Task: estimate the PBE result for PtNi<sub>3</sub>Si<sub>4</sub> [Pmc2<sub>1</sub>] (-1% uniaxial strain along [100]).
Answer: longest distance from Ni to its first shell of neighbours 2.813 Å and mean transverse strain 0.367 %

Q: What does MS2 give for InGaSe2 [I222] (remark: doubtful: the gap is so narrow that the bands may be crossed or inverted)?
A: The theoretical smallest direct gap is 0.114 eV.

Task: estimate the r2SCAN result for MnIrAl<sub>2</sub> [P4/mmm].
Answer: net magnetic moment 0.63 μB per atom

Q: What does PBEsol give for ordered Ta<sub>0.5</sub>Nb<sub>0.5</sub>Co<sub>2</sub> [R-3m] (-3% uniaxial strain along [1-100], other dimensions held)?
A: The density of states within about 0.4 eV of the Fermi level is 1.407 states/eV per atom, the largest spin moment on one atom is 0.001 μB, the energy relative to the unstrained cell is 17.17 meV/atom and the uniaxial stress, positive in tension is -15.33 GPa.

Q: What does PET-OMat-S (machine-learned potential) give for CoNi<sub>3</sub>B<sub>2</sub> [Fmm2] (+2% uniaxial strain along [001])?
A: The volume is 8.8 Å³ per atom.

Q: What does PBE give for Al<sub>4</sub>P<sub>2</sub>AsSb [Amm2] (remark: doubtful)?
A: The mean electronic relative permittivity is 9.541 and the long-wavelength refractive index (mean over directions) is 3.089.

Q: What does PBE give for HfSiO<sub>4</sub> [P-3m1]?
A: The density is 3.294 g/cm³, the mean distance to the nearest neighbour is 1.750 Å, the lattice constant a is 5.556 Å, the lattice constant c is 10.21 Å and the mean distance from the Hf site to its 4 nearest neighbours is 1.919 Å.
Measurements on HfSiO4 (hafnon, zircon type, I41/amd) find a density of 7 g/cm³.

Q: What does PBEsol give for CoCuAl<sub>3</sub> [I4mm] (+1% biaxial strain in the (001) plane)?
A: The density of states within about 0.2 eV of the Fermi level is 0.373 states/eV per atom, the energy relative to the unstrained cell is 1.268 meV/atom and the mean in-plane stress, positive in tension is 1.535 GPa.

Task: estimate the LDA result for CuAu-I-type GaSb<sub>0.5</sub>As<sub>0.5</sub> (+0.8% biaxial strain in the (110) plane) (remark: without LO-TO splitting).
Answer: highest zone-center phonon frequency 247 cm⁻¹

Task: estimate the PET-OMat-S (machine-learned potential) result for ordered TiGe<sub>0.25</sub>Si<sub>1.75</sub> [C2].
Answer: formation energy -0.53 eV per atom

Task: estimate the PBEsol result for W2Mo2S3Se5 [P3m1].
Answer: theoretical smallest direct gap 1.106 eV

Q: What does r2SCAN give for ZnSiO<sub>3</sub> [Cm]?
A: The volume is 10.2 Å³ per atom.
Measurements on ZnSiO3 (C2/c) find a volume of 11.05 Å³/atom (diffraction).

Task: estimate the rev-vdW-DF2 result for MgPbO<sub>2</sub> [P4mm].
Answer: density 6.087 g/cm³, mean distance to the nearest neighbour 2.146 Å, lattice constant a 3.996 Å, lattice constant c 13.50 Å and mean distance from the Pb site to its 4 nearest neighbours 2.336 Å

Q: What does PBE+D3(BJ) give for InAlPSb [Pmm2] (-1.5% biaxial strain in the (010) plane) (remark: doubtful: the gap is so narrow that the bands may be crossed or inverted)?
A: The theoretical smallest direct gap is 0.172 eV.

Q: What does EAM (force field) give for PtAu [Pm-3m]?
A: The volume is 17.1 Å³ per atom.

Q: What does revTPSS give for YLuO<sub>3</sub> [P3m1] (+1.2% biaxial strain in the (0001) plane)?
A: The energy relative to the unstrained cell is 3.131 meV/atom and the mean in-plane stress, positive in tension is 3.359 GPa.